First-principles data

Q: What does r2SCAN+rVV10 give for the rutile phase of TiO$_{2}$ ((110) film clamped to the lattice of RhO2, space group Cmm2, the ideal rutile cell's axes a ≤ b) (remark: not checked against measurements)?
A: The lattice constant a is 4.504 Å, the lattice constant b is 4.504 Å, the lattice constant c is 3.085 Å, the volume per formula unit is 31.29 Å³ and the largest deviation of a cell angle from 90° is 0.8 degrees.

Task: estimate the DFT-HSE06 result for wurtzite-structure Al$_{0.75}$Sc$_{0.25}$N with 12.5% cation-site occupancy by germanium and 4.17% charge-compensating metal-site vacancies (no applied stress, one SQS realization with cell contents Al$_{28}$Sc$_{12}$Ge$_{6}$N$_{48}$) (remark: not checked against measurements).
Answer: lattice constant a 3.238 Å and lattice constant c 4.999 Å

Task: estimate the r2SCAN+rVV10 result for Hf$_{0.5}$Zr$_{0.5}$O$_{2}$ (polar orthorhombic Pca2₁) doped with Sm on 6.25% of the cation sublattice and charge-balanced by vacancies on 1.56% of O sites (no applied stress, one SQS realization with cell contents Hf$_{15}$Zr$_{15}$Sm$_{2}$O$_{63}$) (remark: not checked against measurements).
Answer: lattice constant a 5.273 Å, lattice constant b 5.060 Å and lattice constant c 5.097 Å

Q: What does DFT-HSE06 give for wurtzite AlN with Mg on 8.33% of the cation sites and V on 4.17% of the cation sites (stress-free, one quasi-random Al42Mg4V2N48 cell) (remark: not checked against measurements)?
A: The lattice constant a is 3.129 Å and the lattice constant c is 4.985 Å.

Q: What does DFT (LDA) give for zinc blende GaN with Zr on 6.25% of the cation sites and compensating vacancies on 2.08% of the cation sites (stress-free, one quasi-random Ga44Zr3N48 cell) (remark: not checked against measurements)?
A: The lattice constant a is 4.488 Å.

Task: estimate the DFT-PBEsol result for AlN in the flat-layer P6_3/mmc-type hexagonal structure (planarity imposed), 12.5% of cation sites occupied by Sc (no applied stress, one SQS realization with cell contents Al$_{42}$Sc$_{6}$N$_{48}$).
Answer: lattice constant a 3.354 Å and lattice constant c 4.183 Å

Q: What does DFT-r2SCAN give for Sr/Ti co-substituted wurtzite GaN with cation-site fractions of 12.5% Sr and 12.5% Ti (no applied stress, one SQS realization with cell contents Ga$_{36}$Sr$_{6}$Ti$_{6}$N$_{48}$) (remark: not checked against measurements)?
A: The lattice constant a is 3.303 Å and the lattice constant c is 5.287 Å.

Q: What does DFT-HSE06 give for Mg/Hf co-substituted wurtzite Al$_{0.67}$Sc$_{0.33}$N with cation-site fractions of 4.17% Mg and 4.17% Hf (no applied stress, one SQS realization with cell contents Al$_{28}$Sc$_{16}$Hf$_{2}$Mg$_{2}$N$_{48}$) (remark: not checked against measurements)?
A: The lattice constant a is 3.300 Å and the lattice constant c is 4.995 Å.

Task: estimate the DFT (LDA) result for cubic rocksalt (B1) Al$_{0.67}$Sc$_{0.33}$N with 4.17% lanthanum substitution on the cation sublattice (no applied stress, one SQS realization with cell contents Al$_{30}$Sc$_{16}$La$_{2}$N$_{48}$) (remark: not checked against measurements).
Answer: lattice constant a 4.247 Å

Q: What does DFT (LDA) give for wurtzite AlN with Zn on 16.7% of the cation sites and Zr on 16.7% of the cation sites ((0001) film at +1% biaxial strain, one quasi-random Al32Zn8Zr8N48 cell) (remark: not checked against measurements)?
A: The lattice constant a is 3.232 Å and the lattice constant c is 4.957 Å.

Q: What does r2SCAN+rVV10 give for TiO$_{2}$ (anatase, 8 f.u.) with Y on 1 of the Ti sites and 1 Li in interstitial positions (most favorable arrangement found, P1 symmetry, no external stress, a ≤ b in the ideal anatase frame) (remark: not checked against measurements; functionals give different space groups)?
A: The lattice constant a is 3.791 Å, the lattice constant b is 3.873 Å, the lattice constant c is 9.968 Å, the volume per formula unit is 36.59 Å³ and the largest deviation of a cell angle from 90° is 0.3 degrees.

Task: estimate the DFT-r2SCAN result for zinc blende GaN doped with 41.7% Sc on the cation sites (no applied stress, one SQS realization with cell contents Ga$_{28}$Sc$_{20}$N$_{48}$).
Answer: lattice constant a 4.656 Å

Q: What does r2SCAN+rVV10 give for the 180° domain boundary on (11$\bar{2}$0) in wurtzite Al$_{0.833}$Sc$_{0.083}$Ga$_{0.083}$N (armchair inversion domain boundary, single random configuration of 240 sites)?
A: The lattice constant a (of a single domain) is 3.146 Å and the lattice constant c (of a single domain) is 5.013 Å.

Task: estimate the DFT (LDA) result for layered hexagonal (held flat) Ga0.75Sc0.25N with La on 2.08% of the cation sites (stress-free, one quasi-random Ga35Sc12LaN48 cell) (remark: not checked against measurements).
Answer: lattice constant a 3.410 Å and lattice constant c 4.537 Å

Task: estimate the DFT-r2SCAN result for sphalerite-structure AlN:(Ca,V) with 16.7 at.% Ca and 8.33 at.% V relative to all cations (no applied stress, one SQS realization with cell contents Al$_{36}$Ca$_{8}$V$_{4}$N$_{48}$) (remark: not checked against measurements).
Answer: lattice constant a 4.518 Å

Q: What does DFT-PBEsol give for zinc blende AlN doped with 8.33% In on the cation sites (no applied stress, one SQS realization with cell contents Al$_{44}$In$_{4}$N$_{48}$) (remark: not checked against measurements)?
A: The lattice constant a is 4.425 Å.

Q: What does r2SCAN+rVV10 give for w-AlN:Cr with Cr at 25% of cation sites (no applied stress, one SQS realization with cell contents Al$_{36}$Cr$_{12}$N$_{48}$) (remark: not checked against measurements)?
A: The lattice constant a is 3.156 Å and the lattice constant c is 4.923 Å.

Task: estimate the DFT-r2SCAN result for SrAg2 (space group Imma) (axes a < b < c).
Answer: lattice constant a 4.815 Å, lattice constant b 7.710 Å and lattice constant c 8.252 Å
In the lab, SrAg2 (Imma) shows a = 4.817, b = 7.71, c = 8.263 Å (diffraction, on the paper's own axes).

Q: What does DFT-r2SCAN give for Sn$_{7}$Os$_{3}$ (space group Im$\bar{3}$m)?
A: The lattice constant a is 9.429 Å.

Q: What does DFT (LDA) give for sphalerite-structure GaN:(Mg,Si) with 25 at.% Mg and 25 at.% Si relative to all cations (no applied stress, one SQS realization with cell contents Ga$_{24}$Mg$_{12}$Si$_{12}$N$_{48}$) (remark: not checked against measurements)?
A: The lattice constant a is 4.419 Å.

Q: What does DFT (LDA) give for AlN in the flat-layer P6_3/mmc-type hexagonal structure (planarity imposed), 33.3% of cation sites occupied by In (in-plane lattice fixed to that of wurtzite (0001) at -1% biaxial strain, one Al$_{32}$In$_{16}$N$_{48}$ special quasirandom structure) (remark: not checked against measurements)?
A: The lattice constant a is 3.187 Å and the lattice constant c is 4.998 Å.

Q: What does DFT-r2SCAN give for cubic rocksalt (B1) Al$_{0.67}$Sc$_{0.33}$N with 8.33% indium substitution on the cation sublattice (no applied stress, one SQS realization with cell contents Al$_{28}$Sc$_{16}$In$_{4}$N$_{48}$) (remark: not checked against measurements)?
A: The lattice constant a is 4.276 Å.

Q: What does r2SCAN+rVV10 give for w-BeO:Zn with Zn at 41.7% of cation sites (no applied stress, one SQS realization with cell contents Be$_{28}$Zn$_{20}$O$_{48}$) (remark: not checked against measurements)?
A: The lattice constant a is 2.912 Å and the lattice constant c is 4.719 Å.

Task: estimate the DFT-r2SCAN result for RuTa (space group P4/mmm) (remark: the lattice has imaginary phonons at 295 K in one or more functionals).
Answer: lattice constant a 3.044 Å and lattice constant c 3.395 Å
When it is measured, a = 3.053, c = 3.389 Å (diffraction).